1. NaNiSe2 in R-3m: r2SCAN+rVV10 site magnetic moment (max.) 0.89 μ_B, magnetic polarization J 0.15 T, abs(P(EF)) 100 %, E(lowest non-FM order) − E(FM) 14 meV per magnetic atom
2. Ag3PbP2O8 in C2/m: r²SCAN theoretical density 6.48 g/cm³, E_compound − E_competing phases 41 meV atom⁻¹, cohesive energy 4.43 eV per atom
3. Mo3As2O12 in P31m: PBE theoretical density 3.73 g/cm³, E_compound − E_competing phases 25 meV atom⁻¹, cohesive energy 5.37 eV per atom
4. CoHf5Si4 in P4/mnc: r²SCAN theoretical density 10.41 g/cm³, E_compound − E_competing phases 137 meV atom⁻¹, cohesive energy 6.23 eV per atom, D(EF) 0.45 per eV per atom
5. Cu4RbSe4 in Cmmm: r²SCAN calculated VBM–CBM gap 0.0 eV
6. K3SbO4 in P2/c: HSE06 volume per atom 16 Å³/atom
7. NiCdF5 in C2/c: r2SCAN+U maximum altermagnetic splitting ΔE_max 0.18 eV, average altermagnetic spin splitting 0.025 eV, energy of the lowest non-altermagnetic order relative to the lowest altermagnetic order 0.0 meV per magnetic atom
8. ReV in Pm-3m: PBE E_f -0.4 eV per atom
9. double perovskite Ba2MnWO6 in Fm-3m: r²SCAN theoretical density 7.32 g/cm³, E_compound − E_competing phases -53 meV atom⁻¹, cohesive energy 6.03 eV per atom
10. K3Si2F11 in I4/mmm: PBE volume per atom 16 Å³/atom
11. NaClF2 in C2/m: r²SCAN volume per atom 16 Å³/atom
12. Ga5Al(BO3)6 in P-1, gap: G0W0, wavelength: 265, thickness: 500: r2SCAN with independent particles and G0W0's gap, where absorption reaches 1 per μm photon energy at which the absorption coefficient reaches 1 μm⁻¹ 7.62 eV
13. AuCsBr4 in P2_1/c: PBE magnetic moment 0.0 μB/atom
14. SnNaP in P6_3mc: rev-vdW-DF2 volume per atom 26 Å³/atom
15. SnIn2Ni in P-3m1: r²SCAN bulk elastic modulus 74 GPa
16. Mn2AgBS4 in Pmn2_1: r²SCAN maximum altermagnetic splitting ΔE_max 0.17 eV, average altermagnetic spin splitting 0.020 eV, energy of the lowest non-altermagnetic order relative to the lowest altermagnetic order 0.0 meV per magnetic atom
17. CrF4 in C2: r2SCAN+U volume per atom 20 Å³/atom [measured: CrF4 (C2/c): volume 12.42 Å³/atom (diffraction)]
18. AlBO3 in Pbcn: r2SCAN0 volume per atom 8 Å³/atom [measured: AlBO3 (R-3c): volume 7.91 Å³/atom (diffraction)]
19. AgMnSeI in Cc: r²SCAN theoretical density 5.08 g/cm³, E_compound − E_competing phases 77 meV atom⁻¹, cohesive energy 3.02 eV per atom
20. Lu2MoO6 in C2/c: r²SCAN magnetic moment 0.0 μB/atom
21. CsCl-type LaTl in Pm-3m: r2SCAN, harmonic r2SCAN-calculated lowest optical vibrational frequency at Γ (minus sign for imaginary modes) 72 cm^-1, frequency of the top phonon branch at Γ at the r2SCAN level, ignoring LO-TO splitting 72 cm^-1, lowest r2SCAN phonon frequency at zone-boundary points q = G/2 (negative if imaginary) 27 cm^-1, r²SCAN minimum phonon frequency (negative if imaginary, otherwise set to 0) 0 cm^-1, r²SCAN maximum phonon frequency ω_max 129 cm^-1, phonon DOS centroid (r2SCAN) 68 cm^-1
22. BiLuO3 in Pnma: HSE06 calculated min. direct gap 3.96 eV
23. NaAgC2 in P4/mmm: DD-r2SCANH with spin-orbit coupling calculated VBM–CBM gap 2.8 eV
24. NaAgN2O4 in Fdd2: HSE06 calculated VBM–CBM gap 3.8 eV
25. KAlF4 in P4/mmm: DD-r2SCANH bandgap difference (lowest direct − fundamental, DD-r2SCANH) 0.44 eV
26. AlRb3C8Cl6 in P1: r2SCAN+rVV10 volume per atom 21 Å³/atom
27. MnBaLiSb2 in I-4m2: r²SCAN magnetic moment 0.8 μB/atom
28. Co11O16 in C2/m: r2SCAN+U site magnetic moment (max.) 2.72 μ_B, magnetic polarization J 0.67 T, abs(P(EF)) 100 %, E(lowest non-FM order) − E(FM) 460.3 meV per magnetic atom
29. FeTa2 in Fddd: PBE theoretical density 14.65 g/cm³, cohesive energy 7.18 eV per atom, D(EF) 1.23 per eV per atom
30. Au2PtBr6 in C2/m: r2SCAN+rVV10 theoretical density 6.81 g/cm³, E_compound − E_competing phases 45 meV atom⁻¹, cohesive energy 2.69 eV per atom
31. Rb2PdPb5 in Cmcm: r2SCAN+rVV10 E_f -0.2 eV per atom
32. Fe2BaSe4 in I4/m: r2SCAN+rVV10 magnetic moment 0.0 μB/atom